1. tetragonal Al₂Li [I4/mmm]: PBEsol average volume per atom 16 Å^3/atom
2. orthorhombic K₃Na₅O₆Pb [Pnma]: r2SCAN average volume per atom 17 Å^3/atom
3. tetragonal H₂NiRh [I4₁/amd]: PBEsol average volume per atom 7 Å^3/atom
4. orthorhombic Cd₅Hg₃Zr [Fmm2]: r2SCAN+rVV10 average volume per atom 21 Å^3/atom
5. DyRh2Sn [Fm-3m]: r2SCAN average volume per atom 18 Å^3/atom
6. ThMn2Al2Si [Cmmm]: r2SCAN average volume per atom 17 Å^3/atom
7. Sr4SnS5 [I4/mmm]: HSE06 average volume per atom 27 Å^3/atom
8. orthorhombic HfPdSi [Pnma]: r2SCAN average volume per atom 16 Å^3/atom [experimental value: volume = 16.05 Å³/atom (diffraction)]
9. β-PbO2 [P42/mnm]: rev-vdW-DF2 average volume per atom 15 Å^3/atom [experimental value: volume = 13.88 Å³/atom (diffraction)]
10. tetragonal BrCsF [P4/mmm]: optB86b-vdW average volume per atom 29 Å^3/atom
11. BaInAl3 [I4mm]: r2SCAN average volume per atom 25 Å^3/atom
12. tetragonal ClNaPd₃Te [I4/mmm]: r2SCAN+rVV10 average volume per atom 21 Å^3/atom
13. cubic InLi₂Sc [Fm-3m]: r2SCAN+rVV10 average volume per atom 18 Å^3/atom
14. MgSn2P2 [R-3m]: HSE06+D3 average volume per atom 21 Å^3/atom
15. rhombohedral Ni₅Si₃Sr₂ [R-3m]: r2SCAN+rVV10 average volume per atom 17 Å^3/atom
16. orthorhombic BZr [Cmcm]: r2SCAN average volume per atom 14 Å^3/atom
17. Sc2Ta4O2Se11 [P-1]: r2SCAN+rVV10 average volume per atom 23 Å^3/atom
18. hexagonal AlRbSi [P6₃/mmc]: r2SCAN+rVV10 average volume per atom 30 Å^3/atom
19. rhombohedral ClFO₃ [R3m]: r2SCAN+rVV10 average volume per atom 16 Å^3/atom
20. rhombohedral AuCs₂F [R-3m]: r2SCAN+rVV10 average volume per atom 34 Å^3/atom
21. D019 Mg₃Sn: r2SCAN average volume per atom 22 Å^3/atom
22. orthorhombic AlClO [Pca2₁]: r2SCAN+D4 average volume per atom 19 Å^3/atom [experimental value: AlClO (Pmmn): volume = 16.71 Å³/atom (diffraction)]
23. tetragonal I₂Te₄Zn₅ [P-4m2]: optB86b-vdW average volume per atom 31 Å^3/atom
24. orthorhombic IScTe [Pmmn]: r2SCAN+D4 average volume per atom 34 Å^3/atom